Computed values

Mn3Ge (P63/mmc) by HISS → mean density of states in a window of roughly ±0.4 eV centred on EF 0.425 states/eV per atom, spin polarization near the Fermi level -48.66 %, max. atomic spin moment ms 4.412 Bohr magnetons; vs measured: ordered moment 2.5 μB (for Mn, roughly, at 100 K, by neutron diffraction, on a powder)
Rh₂Pt (0001) surface (P-3m1, No. 164), 6.6 Å film by WC → mean density of states in a window of roughly ±0.2 eV centred on EF 2.080 states/eV per atom
NdIrSi₃ (I4mm, No. 107) by SOGGA → mean density of states in a window of roughly ±0.4 eV centred on EF 1.310 states/eV per atom, spin polarization near the Fermi level 78.01 %, max. atomic spin moment ms 2.973 Bohr magnetons
Y₅Sc₄Rh₄ (110) surface (I4/m, No. 87), 8.3 Å film by HISS → mean density of states in a window of roughly ±0.2 eV centred on EF 0.786 states/eV per atom
NbS (P-3m1, No. 164), substitutional I on the S site, 1 in 18 by r2SCAN meta-GGA → unit cell dimension a 3.340 Å, c 6.662 Å, average distance from the impurity site to the 6 nearest atoms 2.852 Å, change in average atomic volume 3.067 %
MoCo₂Al (Fm-3m, No. 225) by r2SCAN meta-GGA → calculated bandgap 0.00 eV
V₂W₂CN₃ (Fmm2, No. 42), neutral N vacancy (next to 4 V and 2 W), 24-atom cell, from the pure elements by HSE06 hybrid DFT (remark: doubtful: it includes the strain energy of another functional's geometry) → formation enthalpy 2.90 eV
rock-salt SnSe (Fm-3m), (110) surface, 12.6 Å film by revTPSS → ionization potential 4.41 eV; vs measured: SnSe (orthorhombic (GeS-type, Pnma)): ionisation energy 4.92 eV ((100) face, XPS secondary cut-off)